compound, symmetry, case, functional, remark, result, lab value
Sr2PdPtH8, C2/m, -, PET-MAD-S 1.6 (machine-learned potential), without LO-TO splitting, top zone-centre optical mode 2080 cm-1, -
TiCu3, P63/mmc, cell parameters taken from TiRh3, DFT-PBEsol, -, average DOS within approximately ±0.2 eV of the Fermi level 1.043 states/eV per atom, -
InAuI2, C2/m, uniaxial [100] strain of +0.5%, B1WC, -, calculated minimum direct energy gap 1.859 eV, -
ordered InAs0.6Sb0.4, R3m, -, DFT-PBEsol, -, E_form -0.12 eV atom⁻¹, -
ordered Hf0.5Ti2.5WZn2, I4/mmm, -, PET-OMat-S (machine-learned potential), -, compression modulus 125 GPa, -
YPdZnGe2, I-4m2, -, MACE-MPA-0 (machine-learned potential), -, lowest q = 0 optical phonon frequency ν_opt (minus sign if imaginary) 38.03 cm-1, -
Cd4HgTe5, R3m, -, TPSSh, -, calculated minimum direct energy gap 0.913 eV, "Cd4HgTe5 (alloy, F-43m): band gap = 1.05 eV (300 K, optical transmission)"
Ba2InO3F, P4/nmm, "(001) biaxial strain, ε = -2%", DFT-r2SCAN, without LO-TO splitting, top zone-centre optical mode 639 cm-1, -
Sc4TiC4, I4/m, -, DFT-r2SCAN, -, ab-plane electron-phonon resistivity at 300 K 75.50 μΩ·cm; c-axis ρ_e-ph at 300 K 109.1 μΩ·cm; λ_ep 0.881; average distance an electron travels between collisions at 300 K 2.538 nm, -
HRhS2, Pmn21, "(010) biaxial strain, ε = -1%", HSE06+D3, "doubtful: the k-points may have missed a band edge, or a crossing of bands", calculated band gap E_g 1.53 eV, -
BaCa3S4, Cmmm, -, DFT-r2SCAN, without LO-TO splitting, top zone-centre optical mode 278 cm-1, -
CuGe2Sb3, Imm2, -, PET-MAD-S 1.6 (machine-learned potential), -, mean atomic volume 27.9 Å^3/atom, -